DFT results

| crystal | symmetry | case | observed | method | remark | result |
|---|---|---|---|---|---|---|
| HfSnO4 | I41/amd | - | - | PBE | - | formation energy -2.36 eV/atom |
| monoclinic MoReS4 | Cm, No. 8 | 2D slab, thickness 1 layer | - | PBE+D3(BJ) | - | cleavage energy 0.58 J/m2 |
| AgAlSSe | Cc | (010) surface, 8.2 Å film | - | HSE06 | - | theoretical smallest direct gap 2.950 eV |
| rhombohedral MgZn4S5 | R3m, No. 160 | - | - | PET-OMat-S (machine-learned potential) | - | lowest optical phonon at the zone centre (negative if imaginary) 45.37 cm⁻¹ |
| monoclinic Hf2Se3S | Cm, No. 8 | 2D slab, 2-layer stack | bulk Hf2Se3S (alloy, P-3m1): band gap 1.35 eV (300 K, optical absorption edge) | PBEsol | - | theoretical smallest direct gap 0.386 eV |
| orthorhombic TaW3Si8 | Fmmm, No. 69 | aluminum at the silicon position (next to 5 Si, 1 Ta and 4 W), 1 out of 16 | - | PET-OMat-S (machine-learned potential) | - | substitution energy 0.30 eV |
| orthorhombic Ga4P3As | Amm2, No. 38 | neutral vacancy on the gallium sublattice (next to 4 P), 32-atom host supercell | - | r2SCAN | doubtful: the moment doesn't fit the electron count, so bands are partly filled on this k-mesh | net spin moment of the cell 1.534 μB; largest spin moment on one atom 0.214 μB |
| rhombohedral lithium thioantimonate(III) | R-3, No. 148 | - | - | PBEsol | - | lattice constant a 7.034 Å; lattice constant c 19.14 Å |
| monoclinic Ni3RuPt2 | C2/m, No. 12 | - | - | PBEsol | - | formation energy 0.02 eV/atom |
| In2GaN3 | P3m1 | neutral In-on-Ga antisite (site 2 of 2), 36-atom cell | - | PBEsol | - | mean outward shift of the defect site's first shell of neighbours 0.158 Å; largest shift of a host atom 0.164 Å |
| chalcopyrite lithium gallium diselenide | - | (110)-oriented surface, d_slab = 10.4 Å | - | PBEsol | - | surface energy 0.46 J/m2 |
| cubic Ru3Al | Fm-3m, No. 225 | neutral vacancy on the aluminum sublattice, 32-atom host supercell | - | r2SCAN | - | density of states within about 0.4 eV of the Fermi level 1.086 states/eV per atom |